How well do first-principles methods describe fcc Xe?

Density. Calculations give 3.557 g/cm³ with r2SCAN+D3(BJ). In the lab it is 3.784 g/cm³ (fcc, 4 K).

Lattice constant a. Calculations give 6.256 Å with r2SCAN+D3(BJ). Measurements give 6.2 Å (fcc, 58 K) and 6.25 Å (fcc).

Band gap. Calculations give 6.94 eV with r2SCAN+D3(BJ), 5.77 eV with LDA, 5.56 eV with PBEsol+D3+SOC, 6.83 eV with rSCAN, 6.76 eV with sX-LDA, 5.73 eV with rVV10, 7.38 eV with HSE06+D3, 7.76 eV with HSE12, 8.15 eV with MGGAC, 11.24 eV with mTASK and 6.83 eV with r2SCAN+rVV10. Experiment gives 9.3 eV (solid, 55 K), 9.32 eV (solid, 4.2 K, exciton absorption series limit), 8.36 eV (optical gap, n=1 exciton in VUV absorption) and 9.3 eV (6 K, Wannier fit to the exciton series in reflectivity).